DFT results

(0 0 1) cadmium(II) telluride surface in #62, thickness t = 15.3 Å by HSE -> mean nearest-neighbour distance 2.805 angstrom, z_max − z_min of the slab's atomic positions 13.82 angstrom, closest atom–atom distance 2.714 angstrom
(0 0 1) Au3Cu2 surface in #12, thickness t = 13.4 Å by BEEF-vdW -> work function Φ 5.04 eV
YAg7Al5 in #5, neutral Al_Ag (next to 5 Ag, 5 Al and 2 Y), supercell size: 26 atoms, reference: pure elements by MACE-MPA-0 (machine-learned potential) -> E_form 0.19 eV
Ir3Co in #139 by PET-OMat-S (machine-learned potential) -> formation enthalpy 0.00 eV per atom
(1 1 0) Ir3Rh2 surface in #139, thickness t = 3.8 Å by r²SCAN -> work function Φ 5.53 eV
PtNi5Sn2 in I4/mmm, Ge substituting for Sn, 1 in 8 by PET-OMAD-S (machine-learned potential) -> energy of substitution -0.16 eV
Si7C3 in #119, neutral V_Si (site 3 of 4), 50-atom supercell by HSEsol -> density of states N(E) averaged over approximately E_F ± 0.4 eV 0.033 states/eV per atom
SrMnSn in P4/nmm by PBEsol+DMFT -> largest paramagnetic-state d-shell local moment at long times 4.698 μB, highest instantaneous on-site magnetic moment of the d electrons 4.734 μB
(11-20) HfIrGe surface in #186, thickness t = 10.6 Å by LDA (remark: doubtful: the cells may differ in a second way, such as a distortion that only some of them made, so their differences needn't come from the stated change) -> density of states N(E) averaged over approximately E_F ± 0.2 eV 0.330 states/eV per atom
AsNbO4 in #2, neutral Nb_As, supercell size: 36 atoms, reference: pure elements by rVV10 -> E_form -1.34 eV
BaPt4In6 in P-6m2 by r2SCAN+SOC -> density of states N(E) averaged over approximately E_F ± 0.4 eV 0.351 states/eV per atom
rhombohedral double perovskite La2MnNiO6 by r²SCAN -> calculated widest band gap in the vicinity of the Fermi level 1.656 eV, calculated occupied-unoccupied gap 1.656 eV [observed: La2MnNiO6 (monoclinic B-site ordered double perovskite, P21/c): band gap = 1.42 eV (ceramic, UV-visible absorption)]